Computed values

Crystal	Space group	Method	Remark	Result	experiment
Li2SO4·H2O	P2_1	r²SCAN	-	computed band gap Eg 6.48 eV	-
B1 silver fluoride	-	vdW-DF3-opt2	-	computed band gap Eg 0.00 eV	band gap = 2.8 eV (rocksalt, indirect)
NbAu2	P6/mmm	rev-vdW-DF2	-	unit cell dimension a 4.660 Å; c-axis length 2.748 Å	a = 4.63, c = 2.73 Å (diffraction)
α-samarium	-	optB88-vdW	4f moments left out	magnetic moment 0.00 μB per atom	-
rock-salt vanadium nitride	-	r2SCAN+rVV10	in its own antiferromagnetic order	magnetic moment 0.00 μB per atom	-
europium(II) fluoride	Fm-3m	vdW-DF3-opt2	-	ΔEf -3.92 eV/atom	formation enthalpy = -1188 kJ/mol
Na2MnGe2Se6	I4/mcm	PBEsol	-	atomic volume 25.4 Å³/atom	volume = 26.19 Å³/atom (153 K, diffraction)
scheelite-type SrMoO4	I41/a	revPBE	-	high-frequency dielectric constant ε∞ 3.43	-